DFT results

compound	space group	system	lab value	functional	result
TiAu3	Pm-3m, No. 221	-	-	PBEsol+SOC	DOS within ~0.2 eV of EF 1.387 states/eV per atom; largest on-site spin moment 1.050 μB; maximum absolute site-resolved orbital moment m_orb 0.076 μB
La2AuCu	Pm, No. 6	-	-	LDA	DOS within ~0.2 eV of EF 0.892 states/eV per atom; Fermi-surface average of vF 2.826 10⁵ m/s
half-Heusler NaCdAs	-	-	-	SCAN+rVV10	E_f -0.42 eV atom⁻¹
PH2F3	Cmcm	at 1.5 GPa	-	HSE06+D3	maximum first-shell bond length around hydrogen 1.378 Å; relative change in volume ΔV/V0 -9.045 %
MnCu2Al Heusler alloy	-	-	saturation moment per atom 1.03 μB (L2_1)	HSE06	magnetic moment per atom 1.05 Bohr magnetons per atom
V	Pm-3n, No. 223	-	V (Im-3m): volume 13.86 Å³/atom (diffraction)	GAM	mean atomic volume 13.8 Å³/atom
AgCuIn2Se3S	P1	-	-	PBEsol	calculated VBM–CBM gap 0.00 eV
Hf3Si2	P4/mbm, No. 127	(110) in-plane biaxial strain of -3%	-	AM05	DOS within ~0.2 eV of EF 0.635 states/eV per atom; E_strain 30.92 meV per atom; direction-averaged in-plane stress σip (positive for tension) -9.941 GPa